Crystal & Space group & System & experimental value & Theory & Remark & Result \\
\hline
MgZn3O4 & P3m1 & - & Mg0.25Zn0.75O (alloy, wurtzite, P63mc): band gap = 3.8 eV (film, 300 K, optical absorption) & HSE06@PBE & - & computed direct gap Eg,dir 3.088 eV \\
As5GaIn5P & P3m1 & neutral As-site vacancy (site 3 of 5), 36-atom supercell, elemental reference states & - & DFT-PBEsol & - & defect formation energy 2.29 eV \\
ordered Zr0.5Ti0.5Si2 & F222 & (110) surface plane, 8.5 Å thick film & - & DFT-PBEsol & - & specific surface energy 2.25 J/m² \\
defect stannite In2Se4Zn & - & - & In2Se4Zn (I-42m): band gap = 2.0 eV (film, 295 K, optical absorption) & HSE06@PBE & - & computed bandgap 1.58 eV \\
Al2As2GaP & I-4m2 & (100) surface plane, 8.0 Å thick film & - & HSE06@PBE & - & computed bandgap 1.83 eV \\
Co4Fe & Immm & (001) surface plane, 6.3 Å thick film & - & vdW-DF-cx & doubtful: it includes the strain energy of another functional's geometry & specific surface energy 3.24 J/m² \\
Mo2Nb & Fmmm & - & - & DFT-PBE & - & bulk modulus B0 230 GPa \\
ordered ZnS0.5Se0.5 & P63mc & (10-10) surface plane, 10.3 Å thick film & - & Stillinger-Weber (force field) & - & specific surface energy 0.90 J/m² \\
quaternary Heusler CoFeRuSi & - & - & - & DFT (LDA) & - & bulk modulus B0 269 GPa \\
rutile WO2 & P42/mnm & (001) surface, 6.7 Å film & WO2 (P21/c): work function = 4.95 eV & DFT-r2SCAN & - & work function φ 3.97 eV \\
wurtzite AlAs & - & Al-site Zn, 1 of 18 replaced & - & DFT-r2SCAN & - & lattice constant a 4.003 Å; cell parameter along the c axis 6.586 Å; mean dopant-site bond length (CN = 4) 2.454 Å; lattice volume change on a per-atom basis -0.093 % \\
BiSbTe3 & P2/m & sheet, 2 layers thick & - & SevenNet-l3i5+D3(BJ) (machine-learned potential) & - & cleavage energy Ecl 0.45 J/m² \\
Cu2N2Sr & P2/m & - & - & DFT-PBE & without LO-TO splitting & highest Γ-point phonon frequency 672 cm^-1 \\
MoTi & Cmmm & (010) surface plane, 11.7 Å thick film & - & r2SCAN+SOC & - & specific surface energy 2.34 J/m² \\
CsF3Na & Pm-3m & - & - & DFT-PBE & - & E_form -2.10 eV/atom \\
wurtzite CdSe & P63mc & - & band gap = 1.75 eV (wurtzite, 298 K) & HSEsol & - & computed direct gap Eg,dir 1.604 eV \\
CW & - & (11-20) film, thickness ≈ 9 Å & - & DFT-PBE & - & work function φ 4.55 eV \\
B4NP3 & Pm-3m & - & - & DFT-PBE & - & mean density of states in a window of roughly ±0.4 eV centred on EF 0.297 states/eV per atom; highest Γ-point phonon frequency of the simulation cell 524.3 cm^-1 \\
Co & - & (0001) film, ca. 14 Å thick, outermost cobalt exchanged for silver & - & vdW-DF-C09 & - & mean density of states in a window of roughly ±0.2 eV centred on EF 0.768 states/eV per atom; spin polarization P close to the Fermi level -56.79 %; largest single-site spin moment (m_max) 1.571 Bohr magnetons \\
O4Pb3Sn & Pm & sheet, 1L & - & PBE+D3(BJ) & - & cleavage energy Ecl 0.44 J/m² \\
HfNF & Pmn21 & (100) surface, 8.3 Å film & - & DFT-PBEsol & - & computed direct gap Eg,dir 1.942 eV \\
PbS2Sn & P4/mmm & (110) surface plane, 5.9 Å thick film & - & SevenNet-l3i5 (machine-learned potential) & - & specific surface energy 0.05 J/m² \\
Ge3Si2Sn & Imm2 & - & - & DFT-PBEsol & - & lowest zone-centre optic mode frequency (negative when imaginary) 62.81 cm^-1 \\
AlRu2Ta & P4/mmm & Ru-site Pt, 1 of 16 replaced & - & DFT-PBEsol & - & mean density of states in a window of roughly ±0.4 eV centred on EF 0.372 states/eV per atom \\